First-principles data

Crystal & Symmetry & System & Theory & Remark & Result & observed \\
\hline
mercuric chloride & Pnma & - & PBE0 & it relaxed far from the starting structure & unit-cell edge length a 14.111 Å; b 6.582 Å; cell length c 4.201 Å & a = 12.776, b = 5.986, c = 4.333 Å (on the paper's own axes) \\
silver molybdate & Fd$\bar{3}$m & - & DFT-PBEsol & - & unit-cell edge length a 9.218 Å & a = 9.26 Å (spinel) \\
cubic ruthenium diselenide & - & - & vdW-DF-cx & - & mean atomic volume 17.5 Å³ per atom & volume 17.41 Å³/atom (diffraction) \\
C15 TmPt$_2$ & - & - & SCAN & - & mean atomic volume 17.7 Å³ per atom & volume 17.97 Å³/atom (diffraction) \\
α-bismuth triborate & C2 & - & vdW-DF-cx & - & K$_0$ 45 GPa & bulk modulus 38 GPa (high-pressure powder XRD) \\
C15 ScAl2 & Fd-3m & - & rev-vdW-DF2 & - & formation energy -0.49 eV per atom & formation enthalpy -141.6 kJ/mol, or -0.4892 eV/atom (reaction calorimetry) \\
cyanospinel potassium tetracyanozincate & - & - & r2SCAN+D3 & - & mean atomic volume 21.8 Å³ per atom & volume 22.41 Å³/atom (diffraction) \\
Ca2Fe2O5 & Pnma & - & vdW-DF-cx & - & shear modulus of a randomly oriented polycrystal 50.3 GPa; isotropic Young's modulus 134 GPa; orientation-averaged Poisson's ratio 0.327; elastic constant C$_{11}$ 187 GPa; elastic constant C$_{12}$ 93.6 GPa; elastic constant C$_{13}$ 90.8 GPa & - \\
strontium lithium nitridoaluminate & P$\bar{1}$ & - & rVV10 & - & theoretical minimum direct band gap 3.10 eV & - \\
Fe2CoGa & F-43m & - & r2SCAN+D3 & - & formation energy -0.14 eV per atom & - \\
theta-Fe4Al13 & C2/m & - & AM05 & - & magnetization M 0.00 μ_B/atom & - \\
AlSb & F-43m & - & PBE+D3 & - & K$_0$ 54 GPa & bulk modulus 58.2 GPa \\
rock-salt AgF & Fm-3m & - & DFT-PBE & - & TO phonon frequency at Γ 159 cm-1 & zone-centre TO phonon 5.1 THz (NaCl structure) \\
β-NbPt$_3$ & - & - & r2SCAN+D3 & - & mean atomic volume 15.4 Å³ per atom & volume 15.35 Å³/atom (diffraction) \\
Cs$_2$CdGe$_3$S$_8$ & P2$_1$2$_1$2$_1$ & - & AM05 & - & mean atomic volume 31.4 Å³ per atom & volume 28.32 Å³/atom (293 K, diffraction) \\
half-Heusler titanium cobalt antimonide & F$\bar{4}$3m & - & r2SCANh & - & mean atomic volume 16.5 Å³ per atom & - \\
potassium dimolybdate & P$\bar{1}$ & - & r2SCAN+D3 & - & formation energy -2.26 eV per atom & - \\
powellite (calcium molybdate) & - & - & r2SCAN0 & - & unit-cell edge length a 5.203 Å; cell length c 11.332 Å & a = 5.23, c = 11.44 Å \\
La2MgTiO6 & P21/c & - & r2SCANh & - & optical dielectric constant 4.56 & - \\
RbY(TeO$_3$)$_2$ & Pnma & - & r2SCAN, corrected for spin-orbit coupling & - & formation energy -2.03 eV per atom & - \\
osmium sesquisilicide & Pbcn & - & revTPSS & - & theoretical E$_{gap}$ 0.88 eV & band gap 2.3 eV (orthorhombic) \\
Ga$_4$SnS$_7$ & Pc & - & rev-vdW-DF2 & - & theoretical E$_{gap}$ 2.24 eV & band gap 3.1 eV (monoclinic) \\
perovskite YTiO$_3$ & Pnma & - & LAK & - & elastic constant C$_{33}$ 288 GPa; elastic constant C$_{44}$ 69.6 GPa; elastic constant C$_{66}$ 94.5 GPa & - \\
Heusler Co2TiAl & Fm-3m & - & RPBE & - & formation energy -0.59 eV per atom & formation enthalpy -220 kJ/mol, or -0.57 eV/atom (powder, 298 K, high-temperature direct synthesis calorimetry) \\
rock-salt manganese(II) oxide & Fm$\bar{3}$m & - & rVV10 & - & μ$_{spin}$(Mn) 4.03 μB & ordered moment 4.58 μB (for Mn) \\
half-Heusler HfPtSn & - & - & revPBE & - & unit-cell edge length a 6.416 Å & a = 6.31 Å (diffraction) \\
perovskite KCoF3 & Pm-3m & - & optB86b-vdW & in its own antiferromagnetic order & magnetization M 0.00 μ_B/atom & - \\
neodymium gallate & Pnma & - & PBE+D3 & without LO-TO splitting & highest phonon wavenumber at q = 0 (without LO–TO splitting) 657 cm-1 & - \\
MoPt & Pmma & - & revPBE+D3 & - & mean atomic volume 14.7 Å³ per atom & - \\
magnesium antimonide & P$\bar{3}$m1 & - & rev-vdW-DF2 & - & formation energy -0.40 eV per atom & formation enthalpy -71.7 kcal/mol (298 K) \\
beta-silver iodide & - & - & r2SCAN+D3 & - & K$_0$ 31 GPa & bulk modulus 23.84 GPa (wurtzite, 298 K, adiabatic, Hill average of measured single-crystal constants, ultrasonic pulse) \\
Sr$_2$Bi$_2$O$_5$ & Pnma & using the r²SCAN-relaxed structure & PBE0 & - & theoretical minimum direct band gap 3.96 eV & - \\